DFT results

Q: What does DFT (PBEsol) give for In2GaAl2P5 [Imm2]?
A: The V/N is 22 Å³ per atom.

Task: estimate the DFT (PBEsol) result for monoclinic ZrTiV₄Si₁₂ [P2].
Answer: V/N 13 Å³ per atom

Q: What does MACE-MPA-0 (machine-learned potential) give for orthorhombic TaVO₄ [Cmmm] (+1.6% biaxial strain in the (001) plane)?
A: The V/N is 12 Å³ per atom.

Q: What does DFT (PBEsol) give for orthorhombic CsCu₂Br₃ [Cmcm] (-0.5% uniaxial strain along [010])?
A: The V/N is 28 Å³ per atom.
When unstrained CsCu2Br3 (Cmcm) is measured, the volume is 29.52 Å³/atom (diffraction).

Q: What does DFT (PBEsol) give for tetragonal W₂CrAlN₂ [P4mm] (-1.5% biaxial strain in the (001) plane)?
A: The V/N is 11 Å³ per atom.

Q: What does DFT (PBEsol) give for tetragonal Pb₂SnTiO₆ [P4/mmm]?
A: The V/N is 13 Å³ per atom.

Q: What does PBE+D3(BJ) give for trigonal HfPtCl₆ [P312] (at 3 GPa)?
A: The V/N is 21 Å³ per atom.

Task: estimate the DFT (PBE) result for cubic ordered Mg₀.₂₅Hg₀.₂₅Zn₀.₅ [Fm-3m].
Answer: V/N 18 Å³ per atom

Task: estimate the DFT (PBE) result for Zr2Nb3C2N3 [I4mm] (-1.5% biaxial strain in the (100) plane).
Answer: V/N 11 Å³ per atom

Task: estimate the r2SCAN meta-GGA result for TiMoCN [R3m].
Answer: V/N 10 Å³ per atom

Task: estimate the PET-MAD-S 1.6 (machine-learned potential) result for monoclinic ordered Si₀.₅Ge₀.₃₇₅Sn₀.₁₂₅ [Pm] (-1.5% biaxial strain in the (100) plane).
Answer: V/N 22 Å³ per atom

Task: estimate the GFN1-xTB (tight binding) result for orthorhombic ordered Sn₀.₅Ge₀.₅ [Pmm2] (-3% uniaxial strain along [010]).
Answer: V/N 28 Å³ per atom

Q: What does PET-OMat-S (machine-learned potential) give for tetragonal HfZr₂N₃ [I4/mmm]?
A: The V/N is 12 Å³ per atom.

Q: What does PET-OMat-S (machine-learned potential) give for HgZn2STe2 [P3m1]?
A: The V/N is 29 Å³ per atom.

Task: estimate the DFT-LDA result for Si2GeSn [P3m1] (+2.25% uniaxial strain along [11-20]).
Answer: V/N 24 Å³ per atom

Task: estimate the RPBE result for cubic LaScAl₂O₆ [Fm-3m].
Answer: V/N 11 Å³ per atom

Q: What does DFT (PBEsol) give for orthorhombic ScMoGa₂ [Pmm2]?
A: The V/N is 17 Å³ per atom.

Q: What does GFN1-xTB (tight binding) give for Si3C [P-4m2]?
A: The V/N is 16 Å³ per atom.

Task: estimate the GFN1-xTB (tight binding) result for B20 cobalt monosilicide (-1.5% biaxial strain in the (001) plane).
Answer: V/N 11 Å³ per atom

Task: estimate the DFT (PBE) result for alpha-hafnium.
Answer: V/N 22 Å³ per atom
In experiments on it, the volume is 22.35 Å³/atom (diffraction).

Q: What does DFT (PBEsol) give for tetragonal Mg₂SO [P4/mmm]?
A: The V/N is 14 Å³ per atom.

Q: What does DFT (PBE) give for orthorhombic HfTa₂NbO₈ [Imm2] (-2% uniaxial strain along [010])?
A: The V/N is 12 Å³ per atom.

Q: What does DFT (PBE) give for Cu3Zn [Pm-3m]?
A: The V/N is 13 Å³ per atom.

Task: estimate the DFT (PBEsol) result for Li3Ag2F5 [Immm] (+1.6% biaxial strain in the (001) plane).
Answer: V/N 11 Å³ per atom

Task: estimate the DFT (PBEsol) result for cubic calcium titanium oxide.
Answer: V/N 11 Å³ per atom
As measured, CaTiO3 (Pnma) has a volume of 11.17 Å³/atom (diffraction).

Q: What does DFT (PBE) give for TmNiB2 [Pnma]?
A: The V/N is 11 Å³ per atom.

Q: What does DFT (PBEsol) give for triclinic KHg [P-1] (-1.5% biaxial strain in the (001) plane)?
A: The V/N is 35 Å³ per atom.
When unstrained KHg (P-1) is measured, the volume is 36.73 Å³/atom (diffraction).

Task: estimate the vdW-DF2 result for Sn3Si3N8 [P-6].
Answer: V/N 14 Å³ per atom

Q: What does DFT (PBEsol) give for tetragonal Cu₂FCl [P4/mmm]?
A: The V/N is 13 Å³ per atom.

Q: What does DFT (PBEsol) give for tetragonal LaNaOS [P4/nmm]?
A: The V/N is 19 Å³ per atom.

Task: estimate the PET-OMAD-S (machine-learned potential) result for trigonal ScAlAs₂ [P3m1] (at 4 GPa).
Answer: V/N 24 Å³ per atom

Q: What does DFT-LDA give for 1T-titanium diselenide (-0.8% biaxial strain in the (0001) plane)?
A: The V/N is 20 Å³ per atom.
As measured, unstrained TiSe2 (P-3m1) has a volume of 21.60 Å³/atom (diffraction).